Task: estimate the r²SCAN result for the (11-20) surface of Ti3TaC2N2 (space group R-3m) (7.6 Å film).
Answer: average nearest-neighbor distance ⟨dNN⟩ 2.051 angstrom, height difference between the highest and lowest nuclei in the film 6.208 angstrom and shortest interatomic distance 1.981 angstrom

Q: What does HSE06 give for a (110)-oriented film of Ag2RhSr4 (film thickness ~13 Å, plane indexed on the ordered lattice, Ba replacing the outermost Sr atoms)?
A: The density of states N(E) averaged over approximately EF ± 0.2 eV is 0.576 states/eV per atom.

Task: estimate the HSE06 result for the (100) face of Rh3ScY2 (space group Cmmm) (9.4-Å-thick slab) (remark: doubtful).
Answer: density of states N(E) averaged over approximately EF ± 0.2 eV 0.479 states/eV per atom

Q: What does rVV10 give for an ultrathin sheet of ReMoS3Se (space group Cm) (layer count 2)?
A: The density of states N(E) averaged over approximately EF ± 0.2 eV is 0.522 states/eV per atom.

Q: What does r²SCAN give for Si substituting for Al in purple plague (AuAl2) (space group Fm-3m) (1 in 16)?
A: The density of states N(E) averaged over approximately EF ± 0.4 eV is 0.266 states/eV per atom.

Task: estimate the r²SCAN result for a sodium-on-titanium substitution (Na_Ti) in B2 RuTi (space group Pm-3m) (doped with 12.5% sodium).
Answer: unit-cell parameter a 3.071 angstrom, avg. dopant–NN distance (8 neighbors) 2.708 angstrom and atomic volume change ΔΩ/Ω0 0.460 %

Task: estimate the GGA-PBEsol result for an ultrathin sheet of AlGaSe3.
Answer: valence band maximum below the vacuum level 6.2 eV

Q: What does GGA-PBEsol give for Pt6Al6Nb3Ti (space group Pmm2)?
A: The polycrystalline longitudinal sound velocity is 5.104 km s⁻¹, the transverse acoustic velocity vT in polycrystalline form is 2.700 km s⁻¹ and the θD from the mean sound velocity is 361.5 K.

Task: estimate the SevenNet-0 (machine-learned potential) result for Sn2Ta (space group P6222) (remark: doubtful: it relaxed to a cell whose proportions differ from the given one's by over 8%).
Answer: volume 22 Å³/atom
In the lab, Sn2Ta (Fddd) shows a volume of 22.04 Å³/atom (diffraction).

Q: What does GGA-PBEsol give for HgNi5 (space group Cmmm) (remark: doubtful)?
A: The total magnetic moment per atom is 0.4 Bohr magnetons per atom.

Task: estimate the HSE06 result for Ga4NAs2Sb (space group Fmm2).
Answer: calculated E_gap 1.0 eV

Task: estimate the MS1 result for K substituting for Sr (14-fold site) in Sr3Mg2 (space group P4/mbm) (1 in 24) (remark: doubtful: it includes the strain energy of another functional's geometry).
Answer: substitution energy E_sub 0.5 eV

Q: What does DD-RSH-CAM give for an arsenic-on-oxygen substitution (As_O) (site 1 of 3) in theta-Al2O3 (on 1 of 36 sublattice sites) (remark: doubtful)?
A: The calculated largest energy gap near the Fermi level is 3.154 eV.
In experiments on undoped Al2O3 (θ, C2/m), the band gap is 7.4 eV.

Q: What does r²SCANh give for an iridium-on-tin substitution (Ir_Sn) in SnCa2O4 (space group Pbam) (on 1 of 4 sublattice sites)?
A: The calculated energy gap between occupied and unoccupied states is 1.442 eV, the total magnetic moment per cell is 1 Bohr magnetons and the maximum atom-resolved spin moment is 0.591 Bohr magnetons.

Task: estimate the r²SCAN+rVV10 result for Al7Cu (space group P4/mmm) (remark: doubtful).
Answer: density of states N(E) averaged over approximately EF ± 0.4 eV 0.326 states/eV per atom

Task: estimate the HSE06 result for a bromine-on-selenium substitution (Br_Se) (site 1 of 4) in GeBi4Se7 (space group P-3m1) (on 1 of 21 sublattice sites) (remark: doubtful: it includes the strain energy of another functional's geometry).
Answer: substitution energy E_sub 0.4 eV

Task: estimate the r²SCAN result for OsCsNO3 (space group Pnma).
Answer: ΔHf -1.1 eV/atom

Q: What does GGA-PBEsol give for the (010) face of Cd2BaCs2Se4 (space group C2/m) (6.7-Å-thick slab)?
A: The valence band maximum below the vacuum level is 3.3 eV.

Task: estimate the HSE06 result for Zr3TiNi4In2Sb2 (space group C2) (remark: doubtful).
Answer: electron band mass 0.39 m_e

Task: estimate the GGA-PBEsol result for Al3InSb2As2 (space group P1).
Answer: directional harmonic mean hole mass ⟨1/mh*⟩⁻¹ 0.139 m_e and ΔH_mix relative to InAl3Sb4 (Cm) and InAl3As4 (Cm) 29.75 meV atom⁻¹

Q: What does EAM (force field) give for the (001) face of Nb (space group Cccm) (21.6-Å-thick slab)?
A: The surface energy σ is 1.8 J/m^2.
In the lab, Nb (Im-3m) shows a mean surface energy of 2.1 J/m² (high temperature, printed temperature unit doubtful).

Q: What does HSE06 give for Cu3Au-type Ir3Ta?
A: The density of states N(E) averaged over approximately EF ± 0.2 eV is 0.217 states/eV per atom and the average electron speed at the Fermi level is 8.348 10⁵ m/s.

Task: estimate the optB88-vdW result for D024 Pd3Zr.
Answer: density of states N(E) averaged over approximately EF ± 0.4 eV 0.211 states/eV per atom

Task: estimate the SCAN+rVV10 result for Sn4TeS7 (space group P3m1).
Answer: ΔHf -0.4 eV/atom

Task: estimate the HSE06 result for the (001) face of AlGa5Mg6 (space group Immm) (12.8-Å-thick slab).
Answer: density of states N(E) averaged over approximately EF ± 0.2 eV 0.321 states/eV per atom

Task: estimate the r²SCAN+D3(BJ) result for an ultrathin sheet of Bi2MgF12 (space group P-1) (layer count 2).
Answer: cleaving energy 0.3 J/m^2

Q: What does MACE-MPA-0 (machine-learned potential) give for the (100) surface of ScAlTa2O8 (space group Cmmm) (9.7 Å film)?
A: The surface energy σ is 1.7 J/m^2.

Q: What does GGA-PBEsol give for Sn3Rh2IrSc3 (space group P-62m)?
A: The lowest Γ-point phonon frequency excluding acoustic modes (imaginary reported as negative) is 89.47 cm^-1.

Q: What does r²SCAN give for the (10-10) face of InAgNi2 (space group P-3m1) (5.8-Å-thick slab)?
A: The WF is 4.2 eV.

Task: estimate the HSE06 result for CuTi5Sb2 (space group I4/mcm).
Answer: density of states N(E) averaged over approximately EF ± 0.4 eV 0.668 states/eV per atom

Q: What does GGA-PBEsol give for Pb substituting for Ag (site 1 of 3) in Ag6TaNbTe8 (space group P-4m2) (1 in 12) (remark: doubtful: two programs disagree under PBEsol)?
A: The total magnetic moment per cell is 0.452 Bohr magnetons.

Q: What does WC give for In2Zn3Se6 (space group R3)?
A: The calculated largest energy gap near the Fermi level is 0.809 eV and the calculated energy gap between occupied and unoccupied states is 0.809 eV.